First-principles data

NbZrBa2O6 (R-3) / hybrid DFT (HSE06) / theoretical band-gap energy: 1.74 eV
Y2Se3 (R-3m) / G0W0@r2SCAN (with r2SCAN's spin-orbit coupling added) / theoretical lowest direct energy gap at the G0W0 level including spin–orbit interaction: 3.55 eV / theoretical E_g,dir − E_g (G0W0+SOC): 0.58 eV
La2SiO5 (P21/c) / DFT (r2SCAN) / ΔH_f: -3.61 eV per atom
Sc6AsTe7I7 (P321) / r2SCAN+D4 / interlayer slip barrier per unit area: 0.22 meV/Å² / interlayer sliding barrier (at the harder gap if there are two): 0.85 meV/Å²
W4TeS7 (R3m) / r2SCAN+D4 / density: 7.72 g/cm³ / formation energy ΔE_cp relative to the most competing phases: 20 meV per atom
BiBaLi7 (P3m1) / DFT-PBEsol / magnetic moment: 0.00 μB/atom
YGeTe (P4/nmm) / optB86b-vdW / density: 6.42 g/cm³ / formation energy ΔE_cp relative to the most competing phases: 61 meV per atom / N(E_F): 0.54 per eV per atom
LaYO2 (Pnma) / DFT-PBEsol / weighted surface energy of the Wulff shape: 0.83 J/m^2 / proportion of the equilibrium particle surface occupied by the dominant facet type: 30 % / flatness of the minimum-surface-energy crystal shape: 1.06 / elongation of the Wulff shape: 1.02 / Wadell sphericity of the Wulff polyhedron: 0.93 / formation energy at a particle size of 5 nm: -2.745 eV per atom
TiSi39C40(010) surface (Cm) / DFT (r2SCAN) / ionization potential (IP): 5.72 eV
La3Ti20N30 (P2/m), interstitial H / DFT (r2SCAN) / binding energy (BE) of one additional H atom: 1.94 eV / partial atomic volume of a single added H atom: -0.5 Å3 / change in total magnetic moment of the cell on adding one H atom: 0.00 μ_B
Rb5Ti4O6F9 (Cm) / hybrid DFT (HSE06) / magnetic moment: 0.00 μB/atom
AuFeB (Cmcm) / DFT (r2SCAN) / mean atomic volume: 11.4 Å³ per atom
La2Zr2O5Se2 (I4/mmm) / DFT (r2SCAN) / mean atomic volume: 18.8 Å³ per atom
Hf2ScTlS6 (P-31m), neutral vacant S site, S-rich / DFT (r2SCAN) / energy of formation: 4.16 eV
SnPbGa15Sb15(10-10) surface (R3m) / r2SCAN+rVV10 / specific surface energy: 0.80 J/m^2
BiHgAs (P3m1) / r2SCAN+rVV10 / shear modulus μ: 14 GPa / Young's modulus E: 36 GPa
PaV2Si2C (I4/mmm), (105) surface / DFT (r2SCAN) / specific surface energy: 1.96 J/m^2
FeNiPt (Pnma) / DFT (r2SCAN) / shear modulus μ: 82 GPa / Young's modulus E: 218 GPa
Ag2Pt (P-3m1) / DFT (r2SCAN) / density: 13.94 g/cm³ / formation energy ΔE_cp relative to the most competing phases: 0 meV per atom / cohesive energy of the solid: 3.86 eV per atom / N(E_F): 0.35 per eV per atom
Ti8N11 (C2/m) / DFT (r2SCAN) / magnetic moment: 0.00 μB/atom
Ca2HfO4 (P4122), (110) surface / DFT (r2SCAN) / specific surface energy: 1.07 J/m^2
RhLuO3 (R-3) / DFT (r2SCAN) / ΔH_f: -2.28 eV per atom [lab value: RhLuO3 (Pnma): formation enthalpy -1180 kJ/mol (at 298 K, by a solid-electrolyte electrochemical cell)]
Al3HfY5Si6 (Imm2) / DFT (r2SCAN) / mean energy for a set of vacant lattice sites: 2.13 eV
FeMnYO4 (P21/c) / hybrid DFT (HSE06) / ΔH_f: -2.52 eV per atom